Simulation summary

K4AgInH8 (Cmmm) by WC => energy of formation -0.03 eV/atom
orthorhombic Mn<sub>3</sub>Fe<sub>5</sub> (Cmm2) by MACE-MPA-0 (machine-learned potential) => energy of formation 0.03 eV/atom
rhombohedral TiMg (R-3m) by r²SCAN => energy of formation 0.21 eV/atom
AgTlSe (Pnma) by GGA-PBEsol (remark: doubtful: it includes the strain energy of another functional's geometry) => energy of formation -0.18 eV/atom; vs measured: formation enthalpy = -74.3 kJ/mol (298 K, EMF)
monoclinic TaBiSb<sub>2</sub>O<sub>10</sub> (Pm) by r²SCAN (remark: doubtful: it includes the strain energy of another functional's geometry) => energy of formation -1.60 eV/atom
Sn4C3Ge (Pmm2) by LDA (remark: doubtful: it includes the strain energy of another functional's geometry) => energy of formation 0.87 eV/atom
monoclinic SnGeBiSb<sub>3</sub>Te<sub>8</sub> (Pm) by GGA-PBEsol => energy of formation -0.05 eV/atom
cubic PdSb (F-43m) by GGA-PBEsol => energy of formation 0.01 eV/atom